1. hexagonal Ti4C2PS (P-6m2, hexagonal): r2SCAN density 4.616 g/cm³, average distance from each atom to its closest neighbor 2.250 Å, unit cell dimension a 3.196 Å, lattice parameter c 11.33 Å, average of the 3 shortest interatomic distances from the Ti site 2.168 Å
2. BaCuGa (P-6m2): r2SCAN density 5.602 g/cm³, average distance from each atom to its closest neighbor 2.851 Å, unit cell dimension a 4.381 Å, lattice parameter c 4.826 Å, average of the 3 shortest interatomic distances from the Cu site 2.529 Å
3. TaAu6Al (P4/mmm): r2SCAN density 16.59 g/cm³, average distance from each atom to its closest neighbor 2.839 Å, unit cell dimension a 4.869 Å, lattice parameter c 5.866 Å, average of the 12 shortest interatomic distances from the Au site 2.958 Å
4. hexagonal SrSe (strontium selenide) (P63/mmc, hexagonal): r2SCAN density 4.417 g/cm³, average distance from each atom to its closest neighbor 3.155 Å, unit cell dimension a 4.356 Å, lattice parameter c 7.623 Å, average of the 6 shortest interatomic distances from the Se site 3.155 Å [experiment: SrSe (phase not stated): density 4.54 g/cm³ (cubic)]
5. InH3 (Immm): r²SCAN+D3(BJ) density 4.205 g/cm³, average distance from each atom to its closest neighbor 1.932 Å, unit cell dimension a 2.989 Å, b 3.774 Å, average of the 6 shortest interatomic distances from the In site 1.947 Å
6. trigonal HgMg2SSe2 (P3m1, trigonal): r2SCAN density 4.655 g/cm³, average distance from each atom to its closest neighbor 2.548 Å, unit cell dimension a 4.195 Å, lattice parameter c 10.28 Å, average of the 4 shortest interatomic distances from the Mg site 2.549 Å
7. monoclinic Bi2Na3SbTe6 (C2/m, monoclinic): r2SCAN density 5.832 g/cm³, average distance from each atom to its closest neighbor 3.142 Å, unit cell dimension a 7.719 Å, b 13.37 Å, lattice parameter c 8.008 Å, lattice parameter β (conventional cell) 108.7 deg
8. SnSi7 (Amm2): r2SCAN density 3.011 g/cm³, average distance from each atom to its closest neighbor 2.381 Å, unit cell dimension a 3.940 Å, b 7.895 Å, lattice parameter c 11.18 Å, average of the 4 shortest interatomic distances from the Sn site 2.521 Å
9. orthorhombic CdSi (Cmcm, orthorhombic): r2SCAN density 5.207 g/cm³, average distance from each atom to its closest neighbor 2.485 Å, unit cell dimension a 4.614 Å, b 10.22 Å, lattice parameter c 3.801 Å, average of the 6 shortest interatomic distances from the Cd site 2.997 Å
10. CuBS2 (I-42d): r2SCAN density 4.092 g/cm³, average distance from each atom to its closest neighbor 2.026 Å, unit cell dimension a 4.988 Å, lattice parameter c 9.034 Å, B–neighbour distance averaged over the 4 closest atoms 1.948 Å [experiment: a = 5.044, c = 8.947 Å (powder X-ray diffraction)]
11. triclinic Ti2Ag4S2Te3Se (P1, triclinic): PBEsol density 5.953 g/cm³, average distance from each atom to its closest neighbor 2.434 Å, unit cell dimension a 6.884 Å, b 6.987 Å, lattice parameter c 7.025 Å, average of the 4 shortest interatomic distances from the Ti site 2.427 Å
12. orthorhombic NiMn3Co4B4 (Amm2, orthorhombic): r2SCAN (remark: doubtful) density 7.729 g/cm³, average distance from each atom to its closest neighbor 2.109 Å, unit cell dimension a 4.198 Å, b 7.252 Å, lattice parameter c 7.093 Å, Ni–neighbour distance averaged over the 15 closest atoms 2.494 Å
13. zincblende nickel mononitride: r2SCAN density 6.164 g/cm³, average distance from each atom to its closest neighbor 1.853 Å, unit cell dimension a 4.279 Å, average of the 4 shortest interatomic distances from the Ni site 1.853 Å
14. tetragonal HfTaSi2P2 (P4mm, tetragonal): PBEsol density 8.535 g/cm³, average distance from each atom to its closest neighbor 2.558 Å, unit cell dimension a 3.434 Å, lattice parameter c 7.878 Å, average of the 9 shortest interatomic distances from the Hf site 2.699 Å
15. CaZn4Se4Te (Imm2): r2SCAN density 4.744 g/cm³, average distance from each atom to its closest neighbor 2.529 Å, unit cell dimension a 4.162 Å, b 4.166 Å, lattice parameter c 30.08 Å, average of the 4 shortest interatomic distances from the Ca site 2.799 Å
16. Mg3Ti2 (R-3m): r2SCAN density 2.798 g/cm³, average distance from each atom to its closest neighbor 2.934 Å, unit cell dimension a 3.047 Å, lattice parameter c 37.36 Å, average of the 12 shortest interatomic distances from the Ti site 2.984 Å
17. cubic AuCa2P (Fm-3m, cubic): r2SCAN density 5.658 g/cm³, average distance from each atom to its closest neighbor 3.085 Å, unit cell dimension a 7.125 Å, average of the 8 shortest interatomic distances from the P site 3.085 Å
18. TaNbCo2Ge2 (P-4m2): r2SCAN density 9.799 g/cm³, average distance from each atom to its closest neighbor 2.454 Å, Nb–neighbour distance averaged over the 4 closest atoms 2.454 Å, Ta–neighbour distance averaged over the 4 closest atoms 2.454 Å
19. tetragonal In2Mg6Sr (P4/mmm, tetragonal): PBEsol density 3.368 g/cm³, average distance from each atom to its closest neighbor 3.013 Å
20. trigonal Ti3SSe5 (P3m1, trigonal): r²SCAN+D3(BJ) density 4.930 g/cm³, average distance from each atom to its closest neighbor 2.515 Å, unit cell dimension a 3.509 Å, lattice parameter c 18.02 Å, average of the 6 shortest interatomic distances from the Ti site 2.524 Å
21. tetragonal MoW5Si2 (P-4m2, tetragonal): r2SCAN density 15.04 g/cm³, average distance from each atom to its closest neighbor 2.523 Å, unit cell dimension a 4.920 Å, lattice parameter c 4.887 Å, average of the 14 shortest interatomic distances from the W site 2.852 Å
22. monoclinic Nb2TiCN2 (Cm, monoclinic): PBEsol density 7.201 g/cm³, average distance from each atom to its closest neighbor 2.180 Å, unit cell dimension a 7.572 Å, b 2.950 Å, lattice parameter c 5.818 Å, lattice parameter β (conventional cell) 103.8 deg
23. tetragonal GaTiCa (P4/nmm, tetragonal): PBEsol density 3.899 g/cm³, average distance from each atom to its closest neighbor 2.797 Å, unit cell dimension a 4.379 Å, lattice parameter c 7.003 Å, average of the 4 shortest interatomic distances from the Ti site 2.631 Å
24. rhombohedral ZnPd2Sr (R-3m, rhombohedral): r2SCAN density 7.003 g/cm³, average distance from each atom to its closest neighbor 2.711 Å, unit cell dimension a 4.403 Å, lattice parameter c 15.50 Å, average of the 6 shortest interatomic distances from the Zn site 2.589 Å